Computed values

Compound & Space group & Case & Method & Remark & Result & measured \\
\hline
LaScAs & P4/nmm & - & DFT-r2SCAN & - & DOS within ~0.2 eV of E$_{F}$ 1.112 states/eV per atom; Drude ħω_p (rms average over x, y and z) 2.889 eV; ab-plane unscreened plasma frequency 3.215 eV; Drude plasma frequency for light polarized along c 2.091 eV; orientation-averaged ρλ product 17.28 10⁻¹⁶ Ω m²; bulk resistivity × MFP, basal plane 13.52 10⁻¹⁶ Ω m² & - \\
zinc-blende aluminum arsenide & F$\bar{4}$3m & +0.5% biaxial strain parallel to (111) & PBEsol on HSE06 bands+SOC & - & isotropic average of the electron mobility at T = 300 K 465.6 cm²/(V s); mean μ$_{e}$ in the strained plane at 300 K 476.5 cm²/(V s); electron mobility μ$_{⊥}$ (perpendicular to the strained plane, T = 300 K) 443.8 cm²/(V s); p-type carrier mobility at 300 K (orientational average) 238.8 cm²/(V s); hole mobility at 300 K averaged over directions in the strained plane 151.2 cm²/(V s); μ$_{h}$ (300 K, perpendicular to the strained plane) 413.9 cm²/(V s) & AlAs (F-43m): electron mobility = 280 cm²/(V s) (300 K, weak doping limit); unstrained AlAs (F-43m): hole mobility = 200 cm²/(V s) (291 K) \\
Ga4Se3S5 & P1 & +1.2% biaxial strain in the (001) plane & DFT-HSE06 & - & computed minimum direct energy gap 1.943 eV & - \\
YPd7 & Fm-3m & - & HSE12 & - & DOS within ~0.2 eV of E$_{F}$ 0.583 states/eV per atom & - \\
PtSiV$_{6}$ & Pm$\bar{3}$ & - & MS-B86bl & - & computed energy gap 0.00 eV & - \\
Ag3Ga & Pm-3m & - & vdW-DF3-opt1 & without LO-TO splitting & highest-frequency Γ mode without LO–TO splitting 168 cm^-1 & - \\
zinc-blende HgSe & F-43m & - & DFT-r2SCAN & - & volume per atom 29.7 Å3/atom & volume = 28.07 Å³/atom (diffraction) \\
BNbO4 & F-43m & - & DFT-r2SCAN & - & volume per atom 18.3 Å3/atom & BNbO4 (I41/amd): volume = 8.81 Å³/atom (diffraction) \\
Y3PdHg2 & P-3m1 & - & WC & - & DOS within ~0.2 eV of E$_{F}$ 0.595 states/eV per atom & - \\
Ta2Nb & I4/mmm & - & DFT-PBEsol & - & minimum optical phonon frequency ω$_{min}$ at the Γ point (imaginary modes negative) 137.4 cm^-1; e-ph resistivity at 300 K (I ∥ ab) 14.43 μΩ cm; phonon contribution to the c-axis resistivity at 300 K 17.51 μΩ cm; total EPC strength λ 0.981; conduction-electron mean free path at 300 K 3.289 nm & - \\
YGa2Si2 & C2/m & - & DFT-PBEsol & - & minimum optical phonon frequency ω$_{min}$ at the Γ point (imaginary modes negative) 53.36 cm^-1 & - \\
BaSr2CaO4 & Cmmm & -0.8% biaxial strain in the (001) plane & MS2 & - & strain energy E$_{s}$ 1.358 meV/atom; mean in-plane stress (negative in compression) -1.455 GPa & - \\
CaCdCu$_{4}$O$_{6}$ & Pmm2 & - & DFT-r2SCAN & - & volume per atom 12.0 Å3/atom & - \\
InGaAl4P6 & P3m1 & -3% biaxial strain in the (0001) plane, other dimensions held & DFT-r2SCAN & - & minimum optical phonon frequency ω$_{min}$ at the Γ point (imaginary modes negative) 45.49 cm^-1; average high-frequency dielectric constant 7.898; n$_{avg}$ (long-wavelength limit, mean over directions) 2.810; birefringence Δn (n$_{e}$ − n$_{o}$) 0.052 & - \\
In$_{2}$Rh & P4/mmm & - & r2SCAN+rVV10 & - & DOS within ~0.2 eV of E$_{F}$ 0.465 states/eV per atom; avg. Fermi velocity v$_{F}$ 7.477 10⁵ m/s & - \\
FInMoO$_{4}$ & C2/m & under 1.5 GPa & WC & - & computed energy gap 3.88 eV & - \\
Mg$_{2}$STe$_{2}$Zn & Imm2 & - & DFT-PBEsol & - & enthalpy of formation -0.79 eV/atom & - \\
AlGa$_{3}$N$_{4}$ & P$\bar{4}$3m & - & DFT-r2SCAN & - & max. Γ phonon freq. (computed cell) 711.6 cm^-1; enthalpy of mixing ΔH$_{mix}$ from the F$\bar{4}$3m end members AlN and GaN 1.003 meV/atom & - \\
AgAlS$_{2}$ (silver aluminium sulfide) & Pna2$_{1}$ & under 4 GPa & DD-RSH-CAM & - & computed energy gap 4.16 eV & AgAlS2 (chalcopyrite, I-42d) at ambient pressure: band gap = 3.13 eV \\
CrRh$_{2}$ & P6$_{3}$/mmc & +1% biaxial strain parallel to (11$\bar{2}$0) & SevenNet-l3i5 (machine-learned potential) & - & strain energy E$_{s}$ 2.377 meV/atom; mean in-plane stress (negative in compression) 2.888 GPa & - \\
KLi$_{2}$P & R$\bar{3}$m & - & DFT-PBEsol & without LO-TO splitting & highest-frequency Γ mode without LO–TO splitting 460 cm^-1 & - \\
PbSnO3 & R-3c & - & GW (G0W0 from PBE) & - & computed minimum direct energy gap 3.452 eV & PbSnO3 (Fd-3m): band gap = 2.8 eV (powder, UV-vis diffuse reflectance) \\
AsB$_{5}$N$_{3}$P & Imm2 & +3% biaxial strain parallel to (100) & B3PW91 & - & computed energy gap 1.58 eV & - \\
B2 PdAl & Pm-3m & +1.2% biaxial strain in the (001) plane & DFT-PBEsol & - & DOS within ~0.2 eV of E$_{F}$ 0.318 states/eV per atom; avg. Fermi velocity v$_{F}$ 10.38 10⁵ m/s & - \\